r2SCAN+SOC predicts that the (100) surface of Sn2HgS3 (I4/mmm) (7.9 Å film) has a VBM depth below vacuum of 5.07 eV.
HISS gives CsScCdBr<sub>6</sub> (11-20) (P312) (film thickness 10.5 Å) a VBM depth below vacuum of 8.09 eV.
HSE06 gives the (100) surface of Ag3AsSe4 (Pmn21) (8.0 Å film) a VBM depth below vacuum of 5.38 eV.
r2SCAN+D4 predicts that a sheet of SrH2S2 (P-3m1) (1 layer) has a VBM depth below vacuum of 5.53 eV.
PBEsol predicts that ThNiSi (110) (I4<sub>1</sub>md) (film thickness 4.3 Å) has a VBM depth below vacuum of 3.36 eV.
r2SCAN+SOC predicts that Sc<sub>2</sub>InN<sub>3</sub> (010) (Pmmn) (film thickness 6.8 Å) has a VBM depth below vacuum of 4.02 eV.
mBEEF predicts that AcCN<sub>2</sub>F (010) (P2<sub>1</sub>/m) (film thickness 10.3 Å) has a VBM depth below vacuum of 4.87 eV.
HSE06 predicts that BeHgS<sub>2</sub> (100) (Pna2<sub>1</sub>) (film thickness 12.8 Å) has a VBM depth below vacuum of 6.60 eV.
HSEsol+SOC gives the (100) surface of CsAsF4 (C2) (19.0 Å film) a VBM depth below vacuum of 7.72 eV.
HSEsol predicts that Mg<sub>4</sub>SeTe<sub>3</sub> (11-20) (R3m) (film thickness 6.7 Å) has a VBM depth below vacuum of 6.23 eV.
HSE06 predicts that ZrSnO<sub>4</sub> (001) (C2/c) (film thickness 3.8 Å) has a VBM depth below vacuum of 7.72 eV.
PBEsol predicts that Rb<sub>2</sub>CdZn<sub>2</sub>S<sub>4</sub> (010) (C2/m) (film thickness 7.7 Å) has a VBM depth below vacuum of 4.79 eV.
HSE06 gives a sheet of YBiO2I2 (remark: doubtful) a VBM depth below vacuum of 6.85 eV.
rVV10 predicts that Al<sub>2</sub>CO (110) (I-42d) (film thickness 7.8 Å) has a VBM depth below vacuum of 5.03 eV.
HSE06 predicts that CdAs<sub>2</sub> (001) (P4<sub>1</sub>2<sub>1</sub>2) (film thickness 20.6 Å) has a VBM depth below vacuum of 4.89 eV.
PBEsol gives the (110) surface of Ga2GeTe (I-42d) (16.8 Å film) a VBM depth below vacuum of 4.56 eV.
LDA gives a sheet of ZrS2 (R-3m) (2 layers) a VBM depth below vacuum of 6.51 eV. As measured, ZrS2 (P-3m1) has an ionisation energy of 6.9 eV (single crystal, (001) face, photoemission threshold).
LDA gives CaLa<sub>2</sub>ZrO<sub>6</sub> (010) (P2<sub>1</sub>/c) (film thickness 12.0 Å) a VBM depth below vacuum of 5.66 eV.
HSE06+D3 predicts that an atomically thin sheet of Mg<sub>2</sub>Ga<sub>2</sub>S<sub>5</sub> (P-3m1) (1 layer thick) has a VBM depth below vacuum of 6.08 eV.
MS1 gives Hg<sub>2</sub>ZnSeTe<sub>2</sub> (010) (Cm) (film thickness 6.6 Å) a VBM depth below vacuum of 5.22 eV.
r2SCAN gives Lu<sub>2</sub>MoO<sub>6</sub> (101) (I-42m) (film thickness 11.6 Å) a VBM depth below vacuum of 6.63 eV.
LDA gives CsNa<sub>2</sub>H<sub>3</sub> (100) (Immm) (film thickness 8.2 Å) a VBM depth below vacuum of 3.63 eV.
TM gives TlTaSe<sub>3</sub> (010) (Pnma) (film thickness 7.2 Å) a VBM depth below vacuum of 5.63 eV.
PBEsol predicts that MgTiN<sub>2</sub> (11-20) (R-3m) (film thickness 10.5 Å) has a VBM depth below vacuum of 4.11 eV.